Within PET-OMAD-S (machine-learned potential), TaMo2B6 (R-3m) is found to have a bulk modulus of 287 GPa.
Within PBE, beta-Li3N (P63/mmc) is found to have a volume of 8.9 Å³ per atom. As measured, Li3N (P6/mmm) has a volume of 11.36 Å³/atom (diffraction).
C1 Hf2 Ru1 (P63/mmc, no. 194) was studied in r2SCAN, where its resistivity from phonons at 300 K (in the basal plane) equals 46.16 μΩ cm, its resistivity from phonons at 300 K (along c) equals 20.75 μΩ cm, its electron-phonon coupling constant λ equals 0.670 and its electrons' mean free path at 300 K equals 3.638 nm.
Within PET-MAD-S 1.6+D3(BJ) (machine-learned potential), Al1 N1 is found to have a volume of 10.3 Å³ per atom. Measurements on it find a volume of 10.43 Å³/atom (diffraction).
C2 Ta1 W1 (P-6m2, no. 187) was studied in PBEsol, where its density of states within about 0.2 eV of the Fermi level equals 0.411 states/eV per atom.
Al1 In1 N3 Sc1 (P3m1, no. 156) was studied in PBE0, where its calculated band gap equals 3.67 eV.
In1 Li2 Rh1 (F-43m, no. 216) (constrained to the Li2AgIn lattice) was studied in PBEsol, where its mean distance to the nearest neighbour equals 2.806 Å and its mean distance from the Rh site to its 8 nearest neighbours equals 2.806 Å.
VH2 (Fm-3m) (on the lattice of NbH2) was studied in LDA, where its magnetic moment equals 0.00 μB per atom.
C1 Hf1 N2 Ti2 (P-3m1, no. 164) was studied in PBEsol, where its resistivity times mean free path, ρλ (in the basal plane) equals 8.218 10⁻¹⁶ Ω m², its resistivity times mean free path, ρλ (along c) equals 12.20 10⁻¹⁶ Ω m², its Poisson's ratio (Hill average) equals 0.215, its longitudinal speed of sound in a polycrystal equals 7.804 km/s, its transverse speed of sound in a polycrystal equals 4.704 km/s and its elastic Debye temperature equals 712.1 K.
alpha-Hf was studied in PBEsol (remark: without LO-TO splitting), where its highest zone-center phonon equals 105 cm⁻¹.
Within r²SCAN+D3(BJ)-ATM+SOC, N4 Nb1 Ta1 Ti2 (Cmmm, no. 65) (remark: doubtful: it includes the strain energy of another functional's geometry) is found to have a formation energy of -1.57 eV per atom.
C54 TiSi2 (Fddd) (at 4 GPa) was studied in PBEsol, where its density of states within about 0.2 eV of the Fermi level equals 0.360 states/eV per atom, its shear modulus (Hill average) equals 127.4 GPa, its Young's modulus (Hill average) equals 305.9 GPa, its Poisson's ratio (Hill average) equals 0.200, its longitudinal speed of sound in a polycrystal equals 8.912 km/s and its transverse speed of sound in a polycrystal equals 5.456 km/s. In the lab, TiSi2 (Fddd) at ambient pressure shows a shear modulus of 116.9 GPa (single crystal, Hill average of Nakamura's measured elastic constants), a Poisson's ratio of 0.24, a longitudinal speed of sound of 8.629 km/s (single crystal, Hill average of Nakamura's measured single-crystal elastic constants) and a transverse speed of sound of 5.345 km/s (single crystal, Hill average of Nakamura's measured single-crystal elastic constants). In the lab, TiSi2 (orthorhombic, Fddd) at ambient pressure shows a Young's modulus of 255.6 GPa.
B1 InN was studied in PBEsol, where its volume equals 12.5 Å³ per atom. Experimentally, InN (P63mc) has a volume of 15.39 Å³/atom (diffraction).
Within LDA, Ni3In2S2 (R-3m) is found to have a formation energy of -0.53 eV per atom.
Al1 B3 N4 (P-4m2, no. 115) was studied in PBEsol on HSE06 bands+SOC, where its hole mobility at 300 K (in the basal plane) equals 56.38 cm²/(V s), its hole mobility at 300 K (along c) equals 44.76 cm²/(V s), its hole mobility at 300 K (in the strained plane, on average) equals 50.57 cm²/(V s) and its hole mobility at 300 K (normal to the strained plane) equals 56.38 cm²/(V s).
Within LDA, argutite (GeO2) ((100) biaxial strain, ε = +3%) is found to have an energy relative to the unstrained cell of 18.33 meV/atom and a mean in-plane stress, positive in tension of 10.58 GPa.